First-principles data

1. Zr2IrSn (C2/m, monoclinic): r2SCAN mean atomic volume 21 Å^3/atom
2. Mn3Te2Cl4 (Pnnm, orthorhombic), (011) surface plane: r2SCAN+rVV10 surface energy σ 0.3 J m-2
3. Pd5As3 (Pmmn, orthorhombic): r2SCAN+rVV10 density ρ 9.69 g/cm³, energy relative to competing phases 57 meV atom⁻¹, cohesive energy per atom 4.25 eV atom⁻¹, electronic DOS g(EF) 0.53 per eV per atom
4. NbVMn4 (F-43m, cubic), (331) surface plane: r2SCAN surface energy σ 2.3 J m-2
5. YSi2N3 (Ima2, orthorhombic): r2SCAN ΔEf -1.4 eV atom⁻¹
6. LiZnGaN2 (P6_3mc, hexagonal): r2SCAN ΔEf -0.4 eV atom⁻¹
7. Cu3MgSi4O12 (P2/m, monoclinic): r2SCAN+U G-modulus 33 GPa, Young's modulus 80 GPa
8. GaF3 (P6_322, hexagonal): r2SCAN+rVV10 magnetic moment per atom 0.0 Bohr magnetons per atom
9. NiIr (R-3m): r2SCAN density ρ 16.37 g/cm³, energy relative to competing phases 42 meV atom⁻¹, cohesive energy per atom 5.87 eV atom⁻¹, electronic DOS g(EF) 1.08 per eV per atom
10. Heusler Co2MnSi (Fm-3m): r2SCAN mean atomic volume 11 Å^3/atom; vs expt.: volume = 11.09 Å³/atom (diffraction)
11. BiGeRuO7 (Cmc21): r2SCAN+rVV10 ΔEf -1.1 eV atom⁻¹
12. Na3In3Sn5 (P-43m), (211) surface: r2SCAN+rVV10 surface energy σ 0.6 J m-2
13. Cr2FeP3 (Pnma, orthorhombic): r2SCAN ΔEf -0.5 eV atom⁻¹
14. TiNb4Te2S6 (Cmce): r2SCAN density ρ 5.64 g/cm³, energy relative to competing phases 41 meV atom⁻¹, cohesive energy per atom 5.26 eV atom⁻¹, electronic DOS g(EF) 0.34 per eV per atom
15. Ti7Mn8Sn5 (I4/m, tetragonal), (130) surface plane: r2SCAN surface energy σ 1.6 J m-2
16. Ta3N2 (P6_3/mmc, hexagonal): r2SCAN ΔEf -1.0 eV atom⁻¹
17. Cd3TeO5 (P2_1, monoclinic): r2SCAN+rVV10 mean atomic volume 14 Å^3/atom
18. ordered In0.5GaAl0.5O3 (P-1, triclinic): r2SCAN density ρ 5.70 g/cm³, energy relative to competing phases 14 meV atom⁻¹, cohesive energy per atom 5.19 eV atom⁻¹
19. Zr3Ir4Zn (Im-3m, cubic): r2SCAN density ρ 13.68 g/cm³, energy relative to competing phases 134 meV atom⁻¹, cohesive energy per atom 6.62 eV atom⁻¹, electronic DOS g(EF) 0.71 per eV per atom
20. Nb4Si3 (I4/mcm, tetragonal): r2SCAN density ρ 6.21 g/cm³, energy relative to competing phases 321 meV atom⁻¹, cohesive energy per atom 6.06 eV atom⁻¹, electronic DOS g(EF) 0.49 per eV per atom
21. CoFe3V2O10 (P2_1/c, monoclinic): r2SCAN+U mean atomic volume 12 Å^3/atom
22. Sr3YScAs4 (P4/nmm, tetragonal): r2SCAN ΔEf -1.2 eV atom⁻¹
23. Ca2GaSnN3 (P4/nmm, tetragonal): r2SCAN magnetic moment per atom 0.0 Bohr magnetons per atom
24. V2O3 (Pbca, orthorhombic): r2SCAN+U G-modulus 96 GPa, Young's modulus 251 GPa; vs expt.: V2O3 (α-Al2O3 type (trigonal), R-3c): shear modulus = 81.2 GPa (single crystal, 298 K, Hill average, ultrasonic pulse)